DFT results

When Pd$_3$PbBiS$_2$ in R$\bar{3}$m (compare: mixture) is calculated with LDA against the same mixture, the ΔE$_{LDA}$ vs. competing-phase mixture is 11 meV per atom.
We ran r2SCAN on Cs3VO(CO3)(O2)2 in Cm and found that its cell volume per atom is 19.0 A^3/atom. Experimentally, Cs3VO(CO3)(O2)2 (Cm) has a volume of 18.91 Å³/atom (296 K, diffraction).
When Mn$_2$Be$_3$Ge in P6$_3$/mmc is calculated with r2SCAN, the density ρ is 5.49 g/cm3, the energy above the lowest-energy combination of other phases is 73 meV per atom, the atomization energy per atom is 3.75 eV atom⁻¹ and the N(E$_F$) is 0.31 per eV per atom.
We ran HSE06 on GaSbCl$_6$ in Cc and found that its calculated VBM–CBM gap is 4.36 eV.
We ran r2SCAN on Th$_2$Ti$_2$Sb$_2$O$_3$ in I4/mmm and found that its density ρ is 8.59 g/cm3, its energy above the lowest-energy combination of other phases is 93 meV per atom, its atomization energy per atom is 6.23 eV atom⁻¹ and its N(E$_F$) is 0.56 per eV per atom.
When Cs$_2$HgBr$_2$Cl$_2$ in I4/mmm is calculated with r²SCAN+rVV10, the cell volume per atom is 35.9 A^3/atom.
We ran r²SCAN+U+rVV10 on VTcBr2Cl4 in Cm and found that its largest local moment is 2.12 μB, its J$_s$ is 0.00 T and its energetic preference for ferromagnetism over the lowest-lying alternative ordering is -116 meV per magnetic atom.
When MgHfO2 in P63/mmc is calculated with HSE06, the calculated VBM–CBM gap is 1.33 eV.
We ran r2SCAN on potassium arsenite in Ibam and found that its total magnetic moment per atom is 0.00 μB per atom.
When Cs$_2$SrMgBi$_2$ in Pccm is calculated with r²SCAN+rVV10, the E$_f$ is -0.76 eV atom⁻¹.
We ran r²SCAN+rVV10 on FrSb$_3$F$_{10}$ in Cm and found that its total magnetic moment per atom is 0.00 μB per atom.
When Li$_2$Fe$_2$O$_5$ in C2/m is calculated with r²SCAN+U, the largest local moment is 3.84 μB, the J$_s$ is 0.00 T and the energetic preference for ferromagnetism over the lowest-lying alternative ordering is -35 meV per magnetic atom.